DFT results

crystal & symmetry & system & theory & remark & result & lab value \\
\hline
zinc telluride & - & - & PBEsol on HSE06 bands+SOC & - & directionally averaged electron mobility at room temperature 1418 cm²/Vs; mean μ_e in the strained plane at room temperature 1418 cm²/Vs; electron mobility μ_⊥ (perpendicular to the strained plane, T = 300 K) 1418 cm²/Vs; directionally averaged hole mobility at room temperature 167.8 cm²/Vs; 300 K average hole mobility in the plane of the applied strain 167.8 cm²/Vs; μ_h (300 K, perpendicular to the strained plane) 167.8 cm²/Vs & electron mobility 340 cm²/(V s) (zincblende, 300 K, intrinsic), hole mobility 100 cm²/(V s) (298 K) \\
B2 titanium aluminide & - & - & rev-vdW-DF2 & - & average volume per atom 15.9 Å^3/atom & - \\
antifluorite lithium sulfide & Fm-3m & +3% shear, axes [110] and [001] & DFT-PBEsol & - & G_Hill 33.54 GPa; VRH Young's modulus 79.48 GPa; strain energy per atom 1.446 meV/atom; shear component of the stress tensor 1.024 GPa; isotropic Poisson ratio (VRH) 0.185 & - \\
orthorhombic HfTiGe2Si2 & F222 & - & DFT-r2SCAN & without LO-TO splitting & top zone-centre optical mode 368 cm⁻¹ & - \\
half-Heusler LiInSn & F-43m & - & PET-OMAD-S (machine-learned potential) & - & aggregate compressional wave velocity V_P 3.385 km s⁻¹; polycrystalline shear wave velocity 1.801 km s⁻¹; Debye temperature (elastic) 205.3 K & - \\
hexagonal Mo2SbP & P-6m2 & lattice fixed to that of Mo2AsP & DFT-r2SCAN & - & basal-plane ρλ 12.63 10⁻¹⁶ Ω m²; bulk resistivity × MFP, c direction 7.877 10⁻¹⁶ Ω m² & - \\
rhombohedral Cd2TiSnO6 & R3 & - & DFT-PBEsol & - & formation energy -1.92 eV per atom & - \\
D022 niobium trialuminide & I4/mmm & - & DFT-PBEsol & - & ρ_calc 4.609 g/cm3; average nearest-neighbor distance 2.704 Å; a-axis length 3.823 Å; unit cell dimension c 8.569 Å; mean bond length between the Al site and its 12 nearest neighbours 2.815 Å & a = 3.841, c = 8.609 Å (D0_22); NbAl3 (tetragonal, I4/mmm): density 4.46 g/cm³ (theoretical density) \\
hcp Ru & P63/mmc & at 9 GPa & PET-OMAD-S (machine-learned potential) & - & compression modulus 362 GPa & Ru (P63/mmc) at ambient pressure: bulk modulus 320.8 GPa (298 K, isothermal) \\
gamma-TiCu & - & P = 6 GPa & DFT-PBE & - & average volume per atom 13.9 Å^3/atom & TiCu (P4/nmm) at ambient pressure: volume 14.22 Å³/atom (diffraction) \\
cubic rubidium selenide & - & (001) biaxial strain, ε = -1.2% & DFT-r2SCAN & doubtful & hole conductivity effective mass (directional harmonic mean) 2.555 mₑ & - \\
tetragonal RhNiTi2 & P4/mmm & lattice fixed to that of RhNiAl2 & WC & - & density of electronic states g(E) within roughly 0.2 eV on either side of the Fermi level 1.183 states/eV per atom & - \\
MgAgAs-type YAuPb & - & - & LAK & doubtful: it includes the strain energy of another functional's geometry & formation energy -0.65 eV per atom & - \\
Li2AlGaTe4 & I-4 & - & DFT-HSE06 & - & calculated band-gap energy 2.50 eV & - \\
rock-salt scandium nitride & Fm-3m & P = 4 GPa & DFT-PBE & - & density of electronic states g(E) within roughly 0.2 eV on either side of the Fermi level 0.024 states/eV per atom & - \\
hexagonal TaNbSi2 & P-6m2 & - & PET-MAD-S 1.6 (machine-learned potential) & - & softest optical mode frequency at q = 0 (negative if unstable) 62.92 cm⁻¹ & - \\
rhombohedral HfSiC2 & R3m & - & DFT-PBEsol & without LO-TO splitting & top zone-centre optical mode 782 cm⁻¹ & - \\
C40 niobium disilicide & P6_422 & - & PW91 & - & density of electronic states g(E) within roughly 0.2 eV on either side of the Fermi level 0.388 states/eV per atom & - \\
C15 ZrW2 & - & (110) biaxial strain, ε = +0.5% & EAM (force field) & - & strain energy per atom 1.073 meV/atom; mean in-plane stress (negative in compression) 1.849 GPa & - \\
rock-salt sodium bromide & Fm-3m & P = 6 GPa & DFT-PBEsol & - & compression modulus 48 GPa & NaBr (cubic, Fm-3m) at ambient pressure: bulk modulus 19 GPa (293 K, polycrystalline average calculated from single-crystal elastic data) \\
rhombohedral HfWVC2 & R3m & - & DFT-PBEsol & - & basal-plane ρλ 15.38 10⁻¹⁶ Ω m²; bulk resistivity × MFP, c direction 15.50 10⁻¹⁶ Ω m²; isotropic Poisson ratio (VRH) 0.246; aggregate compressional wave velocity V_P 6.115 km s⁻¹; polycrystalline shear wave velocity 3.550 km s⁻¹; Debye temperature (elastic) 515.2 K & - \\
tetragonal RuCoNiAl3 & P4mm & - & DFT-PBE & - & formation energy -0.62 eV per atom & - \\
trigonal MoVC & P3m1 & lattice fixed to that of TaVC & DFT-r2SCAN & - & ⟨ρλ⟩ (orientational average) 9.697 10⁻¹⁶ Ω m²; basal-plane ρλ 10.62 10⁻¹⁶ Ω m²; bulk resistivity × MFP, c direction 8.266 10⁻¹⁶ Ω m²; isotropic Poisson ratio (VRH) 0.219; aggregate compressional wave velocity V_P 7.070 km s⁻¹; polycrystalline shear wave velocity 4.242 km s⁻¹ & - \\
rhombohedral zinc silicon nitride & R3m & (0001) biaxial strain, ε = +0.75% & DFT (LDA) & - & electron band mass 0.23 mₑ & - \\
tetragonal TaRuNiAl & P4mm & - & MACE-MPA-0 (machine-learned potential) & doubtful: it relaxed to a cell whose proportions differ from the given one's by over 8%; without LO-TO splitting & top zone-centre optical mode 332 cm⁻¹ & - \\
3C-SiC & F-43m & at 4 GPa & PET-OMAD-S (machine-learned potential) & - & G_Hill 176.3 GPa; VRH Young's modulus 420.7 GPa; C11 386.0 GPa; C12 149.6 GPa; C44 230.6 GPa; isotropic Poisson ratio (VRH) 0.193 & SiC (3C, F-43m) at ambient pressure: C11 395 GPa (single crystal); SiC (F-43m) at ambient pressure: C44 236 GPa; SiC (zinc blende (3C, beta), F-43m) at ambient pressure: C12 142 GPa (quoted earlier experiment); SiC (β, F-43m) at ambient pressure: shear modulus 186 GPa, Young's modulus 400 GPa (ceramic), Poisson's ratio 0.17 \\
cubic VFe2In & Fm-3m & - & DFT-PBEsol & - & ρ_calc 9.035 g/cm3; average nearest-neighbor distance 2.549 Å; a-axis length 5.886 Å; mean bond length between the In site and its 8 nearest neighbours 2.549 Å & - \\
tetragonal Al2PAs & P-4m2 & (001) biaxial strain, ε = +1% & WC & - & hole conductivity effective mass (directional harmonic mean) 0.279 mₑ & - \\
tetragonal TiWAl6 & P4/mmm & - & DFT-PBEsol & - & C33 277.2 GPa; C44 106.0 GPa; isotropic Poisson ratio (VRH) 0.204; aggregate compressional wave velocity V_P 6.958 km s⁻¹; polycrystalline shear wave velocity 4.243 km s⁻¹; Debye temperature (elastic) 564.7 K & - \\
rhombohedral SrHgO2 & R-3m & - & DFT-PBEsol & without LO-TO splitting & top zone-centre optical mode 650 cm⁻¹ & - \\
tetragonal Zn2STe & P-4m2 & (001) biaxial strain, ε = +3.6% & Stillinger-Weber (force field) & - & average volume per atom 24.9 Å^3/atom & - \\
rhombohedral InAlO3 & R3m & (0001) biaxial strain, ε = +2.4% & DFT-HSE06 & - & calculated band-gap energy 3.63 eV & - \\